r2SCAN run on zinc blende InP (F-43m) (remark: without LO-TO splitting) finished: highest-frequency Γ mode without LO–TO splitting = 296 cm-1; vs expt.: highest zone-centre phonon = 306.9 cm⁻¹ (zinc blende (B3), confocal micro-Raman)
HSE06 run on GaCuI4 (I-4), at 1.5 GPa (remark: without LO-TO splitting) finished: highest-frequency Γ mode without LO–TO splitting = 222 cm-1